Relaxed structures from a DFT study of Cu on Ce's site in CeO2 (Fm-3m)

They can include metastable forms and reference structures, such as a clean host or a free molecule. Learned potentials proposed many of the starting structures, and made any amorphous part.

A periodic cell (Ce38CuO78, charge +5, atomic moments summing to 1.7 μB), relaxed in r2SCAN with forces of up to 0.15 eV/Å left:
117
Lattice="-8.1565 5.4377 8.1565 -8.1565 -8.1565 5.4377 8.1565 5.4377 8.1565" pbc="T T T"
O -1.319 -1.276 1.285
Ce -2.764 -0.001 2.732
O 1.387 1.382 3.929
O -1.358 1.38 4.043
O -4.036 -4.045 4.082
O -1.35 -1.367 4.055
O -4.082 -1.345 4.077
O -4.09 1.365 4.091
O -7.185 -6.849 5.269
Ce -5.439 -0.032 5.418
Ce 0.008 0.012 5.402
Ce -2.7 2.701 5.425
Ce 2.708 2.739 5.43
Ce -5.299 -5.301 5.47
Ce -2.69 -2.691 5.451
O -6.846 -6.796 6.575
O 1.363 1.352 6.718
O -6.776 -4.076 6.799
O -4.034 -4.051 6.807
O -4.069 -1.37 6.794
O -1.324 -1.366 6.792
O -6.802 -1.314 6.801
O -4.027 1.302 6.798
O -1.332 1.346 6.758
O -6.769 1.482 6.795
O -4.185 4.035 6.777
O -1.416 4.081 6.793
O 1.339 4.08 6.79
O 4.083 4.071 6.788
O -6.887 4.431 7.749
Ce -2.68 -0.051 8.136
Ce -0.009 2.723 8.123
Ce -8.203 -5.38 8.178
Ce -5.446 -2.689 8.173
Ce -8.153 0.012 8.172
Ce -5.273 2.523 8.17
Ce -2.735 5.429 8.167
Ce 2.695 5.433 8.159
O -6.766 4.287 9.043
O -9.515 -4.071 9.504
O -6.828 -4.053 9.514
O -4.094 -4.088 9.508
O -4.083 -1.381 9.519
O -1.35 -1.364 9.515
O -9.51 -1.327 9.514
O -6.803 -1.311 9.523
O -4.034 1.3 9.523
O -1.346 1.349 9.51
O -9.521 1.395 9.54
O 1.334 1.352 9.463
O -4.134 4.044 9.546
O -1.398 4.071 9.503
O 1.347 4.065 9.509
O 4.082 4.057 9.516
O -6.773 1.445 9.561
Ce -2.769 -2.726 10.848
Ce -0.067 0.069 10.826
Ce -8.174 -2.699 10.882
Ce -10.869 0.006 10.871
Ce -5.455 -0.016 10.915
Ce -8.204 2.661 10.929
Ce -2.707 2.714 10.892
Ce 2.714 2.709 10.854
Ce -0.009 5.403 10.861
Ce -5.308 5.458 10.967
O -6.778 4.078 12.071
O -9.59 -1.363 12.248
O -6.836 -1.358 12.247
O -4.112 -1.352 12.238
O -12.372 -1.349 12.22
O 1.381 1.214 12.191
O -1.37 1.34 12.217
O -9.5 1.362 12.238
O -4.102 1.377 12.24
O 1.362 4.002 12.234
O -1.353 4.052 12.242
O 1.329 6.751 12.233
O -1.395 -1.419 12.254
O -6.824 1.363 12.299
O -4.065 4.095 12.256
O -4.063 6.785 12.255
O -1.356 6.783 12.251
Cu -1.168 -2.697 13.576
Ce -8.171 -0.016 13.633
Ce -2.783 0.022 13.594
Ce -5.442 2.706 13.618
Ce 0.009 2.708 13.59
Ce -2.712 5.418 13.623
Ce -0.061 8.072 13.556
O -1.415 -1.408 14.879
O -4.089 1.36 14.944
O -12.243 -1.352 14.982
O -9.538 -1.377 14.959
O -6.814 -1.369 14.961
O -4.115 -1.36 14.973
O -1.358 1.341 14.952
O -9.49 1.365 14.984
O -6.799 4.075 14.964
O -4.079 4.076 14.957
O -1.34 4.074 14.956
O -4.085 6.793 14.969
O -1.36 6.805 14.96
O -1.305 9.581 15.007
O -6.795 1.36 15.068
Ce -10.851 0.006 16.321
Ce -5.449 -0.033 16.326
Ce -2.699 2.731 16.284
Ce -5.442 5.453 16.295
Ce -2.758 8.136 16.311
Ce -8.153 2.704 16.353
O -9.516 1.33 17.694
O -4.06 1.373 17.654
O -4.062 4.057 17.657
O -4.092 6.775 17.672
O -6.779 1.326 17.915
O -6.782 4.074 17.876
Ce -5.289 2.708 18.928

A periodic cell (Ce38CuO78, charge +4, atomic moments summing to 0.9 μB), relaxed in r2SCAN:
117
Lattice="-8.1565 5.4377 8.1565 -8.1565 -8.1565 5.4377 8.1565 5.4377 8.1565" pbc="T T T"
O -1.376 -1.292 1.282
Ce -2.757 0 2.731
O 1.385 1.373 3.933
O -1.343 -1.358 4.047
O -1.356 1.377 4.042
O -4.031 -4.04 4.088
O -4.074 -1.338 4.083
O -4.086 1.372 4.098
O -7.043 -6.98 5.249
Ce -2.682 -2.689 5.45
Ce -5.431 -0.01 5.439
Ce 0.015 0.007 5.408
Ce -2.698 2.706 5.433
Ce 2.712 2.731 5.424
Ce -5.303 -5.321 5.482
O -6.792 -6.839 6.601
O 1.367 1.352 6.725
O -6.774 -4.075 6.8
O -4.032 -4.046 6.812
O -4.066 -1.356 6.798
O -1.326 -1.36 6.793
O -6.795 -1.311 6.806
O -4.036 1.333 6.813
O -1.334 1.353 6.764
O -6.774 1.492 6.796
O -4.172 4.061 6.782
O -1.404 4.084 6.793
O 1.342 4.08 6.791
O 4.069 4.072 6.79
O -7.041 4.269 7.983
Ce -2.694 -0.026 8.139
Ce 0.001 2.727 8.129
Ce -8.184 -5.406 8.16
Ce -5.44 -2.692 8.175
Ce -8.145 0.016 8.175
Ce -5.306 2.611 8.21
Ce -2.707 5.439 8.17
Ce 2.702 5.435 8.162
O -6.79 4.138 9.338
O -9.506 -4.075 9.501
O -6.814 -4.067 9.512
O -4.083 -4.084 9.512
O -4.081 -1.37 9.52
O -1.35 -1.356 9.515
O -9.504 -1.328 9.518
O -6.797 -1.335 9.525
O -4.04 1.328 9.538
O -9.518 1.398 9.537
O -1.344 1.354 9.514
O 1.339 1.356 9.471
O -4.054 4.068 9.547
O -1.358 4.077 9.508
O 1.358 4.07 9.514
O 4.067 4.059 9.521
O -6.78 1.391 9.559
Ce -0.061 0.066 10.836
Ce -8.163 -2.706 10.877
Ce -2.763 -2.722 10.851
Ce -10.855 0.016 10.879
Ce -5.446 -0.008 10.912
Ce -8.181 2.698 10.896
Ce -2.694 2.719 10.896
Ce 2.719 2.711 10.865
Ce -5.318 5.439 10.933
Ce 0.006 5.409 10.866
O -6.768 4.078 12.147
O -6.818 -1.355 12.247
O -4.088 -1.354 12.242
O -12.331 -1.336 12.217
O 1.386 1.212 12.2
O -1.358 1.339 12.223
O -9.49 1.37 12.238
O 1.37 4.008 12.242
O -1.345 4.056 12.246
O -4.061 6.783 12.25
O 1.337 6.76 12.237
O -9.561 -1.354 12.25
O -1.353 -1.425 12.256
O -6.805 1.369 12.295
O -4.085 1.372 12.253
O -4.06 4.085 12.254
O -1.351 6.786 12.256
Cu -1.121 -2.719 13.567
Ce -8.156 -0.001 13.626
Ce -2.765 0.016 13.598
Ce -5.437 2.71 13.622
Ce 0.016 2.711 13.596
Ce -2.713 5.419 13.619
Ce -0.06 8.075 13.575
O -1.375 -1.422 14.871
O -9.513 -1.367 14.964
O -6.796 -1.362 14.964
O -4.094 -1.356 14.977
O -12.211 -1.346 14.977
O -1.353 1.334 14.952
O -9.485 1.372 14.982
O -4.08 1.357 14.957
O -6.795 4.077 15
O -4.074 4.076 14.961
O -1.337 4.068 14.957
O -4.086 6.789 14.969
O -1.363 6.801 14.961
O -1.351 9.574 14.982
O -6.791 1.364 15.077
Ce -10.845 0.006 16.323
Ce -5.441 -0.025 16.335
Ce -2.691 2.728 16.293
Ce -5.437 5.451 16.308
Ce -2.764 8.138 16.311
Ce -8.153 2.713 16.36
O -9.508 1.336 17.69
O -4.058 1.379 17.666
O -4.059 4.059 17.664
O -4.09 6.777 17.678
O -6.774 1.334 17.937
O -6.778 4.079 17.898
Ce -5.284 2.718 18.959

A periodic cell (Ce19CuO40, charge +4, atomic moments summing to 0.9 μB), relaxed in r2SCAN with forces of up to 0.22 eV/Å left:
60
Lattice="-2.7188 5.4377 8.1565 8.1565 5.4377 2.7188 -8.1565 5.4377 -2.7188" pbc="T T T"
O -4.059 4.082 -1.334
O -4.296 6.824 -1.335
Ce -2.694 2.768 -0.079
Ce 0.021 5.435 0.028
Ce -2.733 8.121 0.049
Cu 0.02 9.659 0.042
Ce -5.366 5.363 0.081
O 0.687 0.941 0.252
O -0.317 1.689 0.723
O -6.775 6.821 1.166
O -1.278 9.557 1.329
O -1.354 4.04 1.447
O 1.456 3.981 1.418
O -4.068 4.062 1.374
O -4.051 6.746 1.376
O 1.369 6.734 1.363
O 4.047 6.821 1.361
O -4.051 9.472 1.395
O 1.319 9.483 1.352
O -1.339 6.791 1.47
Ce 2.802 5.457 2.741
Ce -5.418 8.144 2.723
Ce -2.694 5.439 2.775
Ce 0.036 8.107 2.801
Ce -2.748 10.806 2.78
Ce 0.024 2.901 2.878
O -1.371 12.263 3.911
O -4.019 6.815 4.034
O 1.387 4.131 4.146
O 1.501 6.8 4.092
O 4.371 6.778 4.081
O -6.821 9.543 4.11
O -4.107 9.52 4.108
O -1.379 9.522 4.071
O 1.376 9.504 4.098
O -4.11 12.204 4.108
O -1.306 4.107 4.191
O -9.566 9.484 4.189
O -1.27 6.824 4.316
Ce -2.776 8.22 5.447
Ce 0.015 10.888 5.394
Ce -2.729 13.556 5.433
Ce 0.055 5.435 5.514
Ce 2.784 8.161 5.455
Ce -5.48 10.907 5.462
O -4.212 6.966 6.643
O -1.371 12.208 6.737
O 1.379 12.262 6.734
O 1.307 6.864 6.804
O -1.286 9.526 6.79
O 4.13 9.5 6.846
O -4.049 9.604 6.832
O 1.438 9.588 6.79
O -4.16 12.253 6.845
O -1.538 6.827 7.189
Ce 0.179 8.367 8.142
Ce 2.81 10.947 8.177
Ce 0.029 13.544 8.153
O 1.485 9.563 9.526
O 4.189 9.509 9.621

A periodic cell (Ce38CuO78, charge +4, atomic moments summing to 0.9 μB), relaxed in r2SCAN:
117
Lattice="-8.1565 5.4377 8.1565 -8.1565 -8.1565 5.4377 8.1565 5.4377 8.1565" pbc="T T T"
O -1.297 -1.291 1.308
Ce -2.778 -0.066 2.774
O 1.383 1.391 3.848
O -1.37 1.398 3.895
O -4.032 -4.037 4.082
O -4.072 -1.353 4.082
O -1.353 -1.349 4.059
O -4.085 1.335 4.082
Ce -5.284 -5.256 5.414
Ce -5.448 -0.017 5.44
Ce 0.009 0.011 5.41
Ce -2.73 2.718 5.435
Ce 2.754 2.733 5.442
Ce -2.664 -2.685 5.462
O -7.504 -7.198 5.65
O -8.504 -6.445 6.133
O -1.349 1.37 6.707
O 1.361 1.367 6.69
O -6.74 -4.195 6.837
O -4.02 -4.035 6.795
O -6.792 -1.416 6.806
O -4.066 -1.342 6.807
O -1.331 -1.338 6.755
O -6.788 1.324 6.801
O -4.07 1.372 6.791
O -4.102 4.084 6.785
O -1.381 4.099 6.82
O 1.385 4.093 6.814
O 4.122 4.075 6.795
O -6.851 4.044 6.883
Ce -2.718 0.005 8.127
Ce -0.001 2.749 8.119
Ce -5.408 -2.684 8.188
Ce -8.158 -0.01 8.168
Ce -5.404 2.665 8.168
Cu -8.15 4.224 8.177
Ce -8.157 -5.243 8.312
O -1.342 -1.345 9.433
O -4.076 -4.08 9.514
O -4.065 -1.353 9.525
O -9.518 -1.327 9.525
O -6.791 -1.336 9.527
O -9.531 1.39 9.54
O -6.804 1.371 9.532
O -4.082 1.366 9.503
O -1.379 1.383 9.481
O 1.323 1.37 9.454
O -6.849 4.09 9.494
O -4.086 4.089 9.533
O -1.37 4.101 9.508
O 1.356 4.085 9.512
O 4.083 4.056 9.535
O -9.511 -4.027 9.57
O -6.799 -4.024 9.57
Ce -0.097 0.062 10.819
Ce -8.164 -2.659 10.936
Ce -2.703 -2.675 10.885
Ce -10.871 0.002 10.861
Ce -5.452 0.007 10.875
Ce -8.149 2.679 10.923
Ce -2.709 2.75 10.857
Ce 2.693 2.726 10.852
Ce 0.001 5.431 10.876
Ce -5.36 5.369 10.956
O -1.547 -1.189 12.041
O -12.333 -1.32 12.221
O -4.159 -1.349 12.248
O 1.405 1.342 12.207
O -4.062 1.369 12.219
O -1.34 1.439 12.227
O -4.072 4.076 12.241
O -1.348 4.098 12.239
O 1.353 4.059 12.238
O -1.349 6.803 12.236
O 1.363 6.784 12.228
O -9.572 -1.347 12.258
O -6.842 -1.345 12.258
O -9.491 1.365 12.265
O -6.789 1.369 12.265
O -6.775 4.088 12.268
O -4.056 6.773 12.258
O 1.136 -1.319 12.575
Ce -2.75 0.062 13.48
Ce -10.902 -2.71 13.594
Ce -5.421 -2.721 13.588
Ce -8.157 0.012 13.627
Ce -5.442 2.711 13.636
Ce 0.01 2.72 13.593
Ce -2.698 5.43 13.615
Ce 0.009 8.108 13.563
O -4.094 1.358 14.929
O -6.728 -1.356 14.958
O -3.825 -1.367 14.953
O -12.451 -1.33 14.968
O -9.578 -1.349 14.964
O -1.38 1.304 15.006
O -9.491 1.373 15.002
O -6.793 1.361 14.992
O -1.346 4.046 14.952
O -6.8 4.089 15.024
O -4.078 4.082 14.963
O -4.088 6.801 14.972
O -1.364 6.78 14.962
O -1.273 9.502 15.042
Ce -5.412 -0.008 16.314
Ce -8.148 2.713 16.346
Ce -2.732 2.735 16.306
Ce -5.444 5.436 16.322
Ce -2.754 8.12 16.317
Ce -10.864 0.014 16.352
O -6.757 1.342 17.711
O -4.071 1.346 17.672
O -9.512 1.355 17.726
O -4.083 4.043 17.669
O -4.105 6.771 17.678
O -6.787 4.081 17.877
Ce -5.408 2.672 19.014

A periodic cell (Ce19CuO40, charge +4, atomic moments summing to 0.9 μB), relaxed in r2SCAN with forces of up to 0.17 eV/Å left:
60
Lattice="-2.7188 5.4377 8.1565 8.1565 5.4377 2.7188 -8.1565 5.4377 -2.7188" pbc="T T T"
O -4.165 4.01 -1.285
Ce -2.693 2.728 0.043
Ce -2.766 8.14 -0.005
Ce -5.314 5.457 0.09
O 1.248 10.009 0.494
O -1.382 6.812 1.347
O -1.308 9.568 1.334
O 1.397 3.942 1.399
O -4.048 4.112 1.402
O -6.838 6.765 1.351
O -4.09 6.801 1.394
O 1.371 6.762 1.377
O 4.134 6.75 1.393
O -4.067 9.512 1.362
O -1.357 4.086 1.492
O 1.913 2.681 1.91
Ce -0.052 8.084 2.743
Ce -5.453 8.166 2.746
Ce -2.721 5.447 2.789
Ce 2.781 5.428 2.778
Cu 7.069 5.437 2.769
Ce -2.734 10.838 2.789
Ce -0.14 2.763 2.912
O 1.388 9.503 3.76
O -1.333 6.772 4.047
O 1.341 4.135 4.135
O 6.929 6.73 4.069
O -4.057 6.79 4.139
O 1.391 6.817 4.085
O 4.139 6.793 4.098
O -6.837 9.473 4.116
O -4.093 9.491 4.108
O -1.351 9.467 4.094
O -4.06 12.208 4.105
O -1.413 12.22 4.105
O -1.374 4.065 4.356
O -9.477 9.722 4.643
Ce 2.778 8.139 5.4
Ce -5.456 10.823 5.449
Ce -0.007 10.885 5.389
Ce 0.071 5.527 5.459
Ce -2.675 8.132 5.506
Ce -2.804 13.542 5.461
O 1.391 9.512 6.619
O -1.165 6.97 6.71
O 1.475 6.779 6.778
O 4.08 9.48 6.841
O -1.361 9.645 6.816
O -6.832 12.148 6.784
O -4.119 12.227 6.813
O 1.376 12.192 6.808
O -1.384 12.347 6.803
O -4.023 6.723 6.915
O -4.097 9.489 6.862
Ce 0.135 8.192 7.967
Ce -2.772 10.918 8.127
Ce 2.757 10.862 8.145
Ce 0.119 13.443 8.187
O 1.439 9.509 9.427
O 4.14 9.573 9.63

A periodic cell (Ce19CuO40, charge +5), relaxed in HSE06 with forces of up to 0.15 eV/Å left:
60
Lattice="-2.7188 5.4377 8.1565 8.1565 5.4377 2.7188 -8.1565 5.4377 -2.7188" pbc="T T T"
O -6.788 6.856 -1.617
O -4.085 4.034 -1.336
O -4.056 6.776 -1.337
Ce -2.713 2.713 -0.003
Ce -2.687 8.113 0
Ce -5.269 5.423 0.082
O 1.455 9.636 0.793
O -6.79 6.784 1.195
O -1.338 9.563 1.248
O 1.408 4.103 1.313
O 1.386 6.828 1.332
O -4.067 9.475 1.333
O -4.056 4.083 1.376
O -4.048 6.748 1.367
O -1.333 4.032 1.464
O -1.34 6.776 1.46
Ce 2.755 5.416 2.675
Cu 7.014 5.417 2.672
Ce -5.417 8.126 2.666
Ce -2.757 10.847 2.674
Ce -0.063 2.745 2.766
Ce -2.695 5.407 2.791
Ce -0.059 8.057 2.758
O 1.362 9.467 3.842
O 1.371 4.06 4.029
O 1.367 6.743 4.041
O 6.755 6.702 3.967
O -6.844 9.45 4.028
O -1.402 9.476 3.997
O -1.402 12.212 3.998
O -4.034 6.79 4.061
O 4.062 6.793 4.054
O -4.113 9.492 4.087
O -4.141 12.2 4.081
O -1.318 4.02 4.282
O -1.311 6.79 4.281
O -9.525 9.764 4.95
Ce 0.187 5.391 5.33
Ce -0.011 10.839 5.322
Ce 2.73 8.125 5.377
Ce -2.8 8.243 5.375
Ce -2.799 13.451 5.375
Ce -5.486 10.84 5.455
O -1.327 9.432 6.712
O 1.41 9.508 6.663
O -1.324 12.239 6.718
O 1.417 12.156 6.682
O -4.06 6.712 6.803
O 1.24 6.778 6.767
O -4.079 9.495 6.812
O 4.12 9.455 6.784
O -4.067 12.207 6.811
O -1.697 6.763 8.011
Ce 0.175 8.308 8.132
Ce 2.8 10.838 8.075
Ce 0.168 13.36 8.108
Ce -2.674 10.847 8.159
O 1.446 9.503 9.458
O 4.154 9.546 9.539
O 1.42 12.17 9.459

A periodic cell (Ce19CuO40, charge +4, net moment 1 μB), relaxed in HSE06 with forces of up to 0.40 eV/Å left:
60
Lattice="-2.7188 5.4377 8.1565 8.1565 5.4377 2.7188 -8.1565 5.4377 -2.7188" pbc="T T T"
O -6.755 6.76 -1.548
Ce -2.701 2.719 -0.017
Ce -5.295 5.41 0.032
Ce -2.702 8.111 -0.014
O -6.787 6.792 1.201
O 1.411 9.511 1.189
O -1.381 9.565 1.227
O -4.048 4.077 1.347
O 1.39 4.056 1.301
O -4.051 6.753 1.348
O 1.388 6.765 1.3
O -4.082 9.478 1.324
O -1.336 6.797 1.449
O -1.336 4.036 1.45
Cu 7.056 5.415 2.645
Ce -0.029 2.712 2.707
Ce 2.754 5.417 2.653
Ce -5.431 8.124 2.653
Ce -0.017 8.126 2.696
Ce -2.761 10.854 2.665
Ce -2.7 5.418 2.773
O 6.777 6.706 3.944
O 1.373 9.481 3.93
O 1.372 4.074 4.005
O -4.045 6.799 4.039
O 1.376 6.762 4.006
O 4.076 6.791 4.044
O -6.876 9.479 4.006
O -1.394 9.493 3.97
O -1.395 12.217 3.972
O -4.119 9.495 4.074
O -4.12 12.215 4.077
O -1.321 4.032 4.281
O -1.32 6.801 4.279
Ce 0.181 5.418 5.301
Ce 0.003 10.855 5.337
Ce 2.73 8.148 5.373
Ce -2.785 8.238 5.354
Ce -5.463 10.854 5.432
Ce -2.785 13.472 5.362
O 1.275 6.797 6.729
O -1.325 9.43 6.7
O 1.402 9.52 6.697
O 1.399 12.191 6.694
O -1.329 12.268 6.697
O -4.042 6.715 6.782
O -6.745 9.494 6.789
O -4.053 9.497 6.798
O 4.112 9.476 6.76
O -6.754 12.217 6.789
O -4.057 12.211 6.801
O -1.556 6.588 8.005
O -1.537 15.11 8.01
Ce 0.143 8.257 8.14
Ce -2.67 10.852 8.146
Ce 2.765 10.858 8.061
Ce 0.13 13.463 8.142
O 1.414 9.506 9.458
O 4.11 9.556 9.502
O 1.413 12.205 9.459

A periodic cell (Ce19CuO40, charge +3), relaxed in HSE06 with forces of up to 0.13 eV/Å left:
60
Lattice="-2.7188 5.4377 8.1565 8.1565 5.4377 2.7188 -8.1565 5.4377 -2.7188" pbc="T T T"
O -4.286 6.821 -1.353
O -4.051 4.089 -1.346
Ce -2.685 2.762 -0.095
Ce 0.012 5.458 0.022
Ce -2.731 8.13 0.027
Cu 0.034 9.708 0.019
Ce -5.363 5.365 0.074
O 0.375 1.077 0.661
O -0.908 1.509 1.112
O -6.776 6.814 1.148
O 1.346 6.746 1.346
O -4.055 6.755 1.342
O 4.005 6.817 1.349
O -1.27 9.482 1.296
O 1.334 9.466 1.324
O 1.44 4.021 1.406
O -4.09 4.079 1.372
O -1.353 4.123 1.401
O -4.039 9.487 1.377
O -1.348 6.803 1.487
Ce -2.695 5.444 2.748
Ce 2.789 5.465 2.712
Ce -5.402 8.147 2.701
Ce -2.723 10.83 2.742
Ce -0.002 2.86 2.797
Ce 0.033 8.118 2.782
O -4.014 6.813 3.985
O -1.373 9.529 4.014
O -1.397 12.254 3.976
O -1.297 4.082 4.124
O 1.386 4.111 4.124
O 1.499 6.792 4.067
O 4.327 6.79 4.082
O -6.794 9.531 4.088
O -4.082 9.529 4.093
O 1.371 9.503 4.081
O -4.144 12.225 4.096
O -9.551 9.554 4.161
O -1.27 6.82 4.373
Ce 0.097 5.401 5.438
Ce 2.767 8.167 5.448
Ce -5.479 10.908 5.445
Ce -0.002 10.886 5.383
Ce -2.733 13.574 5.422
Ce -2.799 8.229 5.452
O -4.298 7.03 6.545
O -1.27 9.575 6.725
O 1.384 12.261 6.716
O 1.237 6.836 6.782
O 4.13 9.51 6.836
O -4.044 9.622 6.815
O 1.432 9.566 6.775
O -4.164 12.263 6.841
O -1.374 12.261 6.752
O -1.869 7.25 7.722
Ce 0.15 8.361 8.137
Ce 2.787 10.955 8.139
Ce 0.026 13.556 8.137
O 1.475 9.563 9.509
O 4.2 9.509 9.601

A periodic cell (Ce19CuO40, charge +2, net moment 1 μB), relaxed in HSE06 with forces of up to 0.20 eV/Å left:
60
Lattice="-2.7188 5.4377 8.1565 8.1565 5.4377 2.7188 -8.1565 5.4377 -2.7188" pbc="T T T"
O -4.064 4.072 -1.328
O -4.252 6.811 -1.334
Ce -2.655 2.704 0.004
Ce 0.009 5.453 0.021
Ce -2.741 8.14 0.041
Cu 0.026 9.73 0.036
Ce -5.349 5.349 0.084
O -6.792 6.783 1.085
O -1.272 9.512 1.302
O 1.319 9.502 1.341
O 1.415 3.96 1.377
O -4.061 4.076 1.409
O -1.329 4.169 1.375
O 1.363 6.749 1.397
O -4.071 6.762 1.366
O -4.039 9.494 1.371
O -1.364 6.833 1.465
Ce 2.746 5.45 2.731
Ce -5.425 8.175 2.688
Ce -2.681 10.955 2.69
Ce -0.107 2.788 2.765
Ce -2.703 5.466 2.764
Ce 0.004 8.121 2.796
O -4.049 6.842 4.01
O -1.379 9.549 4.018
O -1.33 4.087 4.116
O 1.361 4.093 4.123
O 1.374 6.767 4.101
O 4.068 6.782 4.057
O -6.827 9.543 4.09
O -4.125 9.546 4.093
O 1.381 9.483 4.103
O -4.073 12.259 4.08
O -9.561 9.494 4.172
O -1.353 12.253 4.17
O -1.326 6.817 4.278
O 6.709 6.98 4.255
Ce 0.075 5.405 5.427
Ce -2.827 8.273 5.391
Ce -0.01 10.882 5.418
Ce 2.748 8.157 5.462
Ce -5.47 10.898 5.453
Ce -2.734 13.576 5.458
O -4.196 7.014 6.629
O 1.376 12.277 6.702
O 1.346 6.838 6.799
O -1.318 9.527 6.76
O -4.054 9.625 6.808
O 1.406 9.58 6.808
O -1.368 12.223 6.844
O -4.157 12.276 6.827
O 4.11 9.545 6.873
O -1.371 6.836 7.099
Ce 0.155 8.343 8.146
Ce 2.802 10.975 8.179
Ce 0.036 13.551 8.164
O -1.712 6.568 8.326
O 1.466 9.549 9.518
O 1.33 12.226 9.491
O 4.185 9.529 9.626

A periodic cell (Ce19CuO40, charge +1, net moment 2 μB), relaxed in HSE06 with forces of up to 0.14 eV/Å left:
60
Lattice="-2.7188 5.4377 8.1565 8.1565 5.4377 2.7188 -8.1565 5.4377 -2.7188" pbc="T T T"
O -4.024 4.088 -1.341
O -4.26 6.822 -1.344
Ce -2.653 2.707 -0.006
Ce 0.006 5.465 0.022
Ce -2.72 8.175 0.049
Cu 0.018 9.852 0.037
Ce -5.358 5.329 0.073
O -6.792 6.787 1.071
O 1.399 3.949 1.382
O -4.066 4.071 1.387
O 4.146 4.131 1.384
O -1.343 4.168 1.356
O 1.36 6.746 1.392
O -4.061 6.772 1.374
O -4.082 9.506 1.367
O -1.363 9.499 1.376
O 1.404 9.485 1.43
O -1.351 6.834 1.463
Ce 2.736 5.466 2.732
Ce -5.423 8.175 2.686
Ce -2.673 10.927 2.688
Ce -0.115 2.784 2.763
Ce -2.706 5.476 2.751
Ce 0.006 8.153 2.784
O -4.057 6.845 4.018
O -1.343 4.101 4.078
O 1.338 4.092 4.129
O 1.384 6.778 4.091
O 4.075 6.784 4.06
O -9.469 9.486 4.085
O -4.095 9.546 4.084
O -6.776 9.554 4.097
O -1.363 9.565 4.055
O -4.09 12.27 4.092
O 6.72 6.974 4.249
O 1.372 9.495 4.153
O -1.356 12.266 4.173
O -1.335 6.826 4.282
Ce 0.061 5.382 5.435
Ce -2.819 8.273 5.389
Ce -0.013 10.894 5.429
Ce 2.745 8.159 5.466
Ce -5.458 10.912 5.453
Ce -2.739 13.612 5.475
O -4.182 7.01 6.642
O 1.36 12.289 6.682
O 1.333 6.844 6.794
O -1.307 9.523 6.775
O -4.036 9.625 6.795
O 1.414 9.58 6.847
O 4.116 9.557 6.828
O -4.153 12.275 6.845
O -1.381 12.225 6.853
O -1.375 6.823 7.12
Ce 0.158 8.346 8.161
Ce 2.814 10.949 8.196
Ce 0.025 13.587 8.161
O -1.752 6.498 8.319
O 4.11 9.516 9.535
O 1.333 12.244 9.491

A periodic cell (Ce19CuO40, net moment 1 μB), relaxed in HSE06 with forces of up to 0.12 eV/Å left:
60
Lattice="-2.7188 5.4377 8.1565 8.1565 5.4377 2.7188 -8.1565 5.4377 -2.7188" pbc="T T T"
O -4.027 4.062 -1.339
O -4.207 6.797 -1.319
Ce -2.662 2.685 0.008
Ce -5.357 5.329 0.049
Ce 0.008 5.457 0.028
Ce -2.726 8.178 0.032
Cu 0.043 9.949 0.044
O -6.791 6.783 1.042
O 1.383 3.961 1.408
O -4.069 4.065 1.385
O 4.128 4.1 1.381
O -1.351 4.173 1.372
O 1.343 6.741 1.401
O -4.07 6.775 1.389
O -1.363 6.841 1.428
O -4.079 9.499 1.375
O -1.347 9.522 1.377
O 1.403 9.474 1.432
Ce 2.716 5.439 2.735
Ce -5.422 8.172 2.701
Ce -2.671 10.918 2.705
Ce -0.116 2.791 2.764
Ce -2.717 5.485 2.756
Ce 0 8.153 2.779
O -4.066 6.824 4.043
O -1.361 4.097 4.091
O 1.343 4.083 4.144
O 1.363 6.787 4.107
O 4.056 6.77 4.06
O -9.473 9.484 4.094
O -6.78 9.532 4.113
O -4.093 9.529 4.094
O -1.352 9.55 4.077
O 1.381 9.498 4.141
O -4.055 12.254 4.09
O -1.35 6.817 4.194
O -1.34 12.26 4.194
O 6.688 6.979 4.279
Ce -2.79 8.217 5.449
Ce -0.007 10.884 5.434
Ce 0.034 5.408 5.48
Ce 2.746 8.145 5.462
Ce -5.439 10.891 5.455
Ce -2.735 13.611 5.482
O -4.22 6.986 6.661
O 1.361 12.267 6.683
O 1.4 6.811 6.814
O 1.391 9.543 6.818
O 4.096 9.539 6.83
O -4.042 9.603 6.815
O -1.329 9.571 6.796
O -4.133 12.268 6.832
O -1.337 6.854 6.853
O -1.376 12.243 6.864
Ce 0.082 8.251 8.127
O -1.55 6.632 8.249
Ce 2.778 10.918 8.2
Ce 0.018 13.582 8.166
O 4.116 9.529 9.548
O 1.307 12.22 9.493

A periodic cell (Ce19CuO40, charge -1), relaxed in HSE06 with forces of up to 0.20 eV/Å left:
60
Lattice="-2.7188 5.4377 8.1565 8.1565 5.4377 2.7188 -8.1565 5.4377 -2.7188" pbc="T T T"
O -6.661 6.936 -1.213
Ce -2.77 2.776 -0.002
Ce -5.479 5.438 -0.025
Ce -2.77 8.101 -0.001
O -1.382 4.055 1.342
O 1.332 4.113 1.342
O -1.381 6.822 1.341
O 1.332 6.762 1.342
O -1.388 9.592 1.286
O -4.092 4.077 1.378
O 4.052 4.07 1.37
O -6.812 6.79 1.412
O -4.091 6.798 1.378
O 4.054 6.807 1.369
O -4.093 9.512 1.372
O 1.496 9.377 1.506
Ce 0.065 2.703 2.691
Ce -2.71 5.439 2.728
Ce 2.704 5.438 2.716
Cu 6.977 5.439 2.721
Ce -5.439 8.164 2.735
Ce 0.065 8.172 2.692
Ce -2.764 10.875 2.771
O -9.369 9.385 3.929
O -1.376 4.093 4.025
O 6.768 6.724 4.004
O -1.375 6.784 4.025
O -1.352 9.504 4.048
O -1.35 12.248 4.049
O 1.36 4.064 4.061
O -4.093 6.798 4.124
O 1.36 6.812 4.061
O 4.063 6.801 4.091
O -6.734 9.525 4.083
O -4.047 9.517 4.078
O 1.344 9.524 4.131
O -4.046 12.235 4.078
Ce -5.412 10.876 5.431
Ce -0.001 10.875 5.437
Ce -0.023 5.439 5.455
Ce -2.639 8.127 5.45
Ce 2.717 8.149 5.455
Ce -2.639 13.625 5.45
O -1.213 6.929 6.648
O 1.423 6.788 6.803
O -6.75 9.535 6.793
O -4.067 9.482 6.788
O -1.372 9.546 6.789
O 1.352 9.516 6.808
O 4.063 9.516 6.843
O -6.75 12.217 6.793
O -1.371 12.206 6.789
O 1.352 12.234 6.808
O -4.067 12.269 6.789
O -4.11 6.721 6.875
Ce -2.725 10.875 8.143
Ce 2.658 10.875 8.122
Ce -0.033 8.113 8.154
Ce -0.033 13.639 8.155
O 4.045 9.593 9.595
